Calculated properties

When CrB-type calcium monosilicide is calculated with PET-OMat-S (machine-learned potential) (remark: without LO-TO splitting), the maximum zone-center phonon frequency (no LO-TO splitting) is 377 cm-1. Experiment gives CaSi (Cmcm) a highest zone-centre phonon of 355.9 cm⁻¹ (film, micro-Raman at room temperature).
We ran PET-OMAD-S (machine-learned potential) on Hf3TaTi2N6 in C2/m, #12 (remark: without LO-TO splitting) and found that its maximum zone-center phonon frequency (no LO-TO splitting) is 618 cm-1.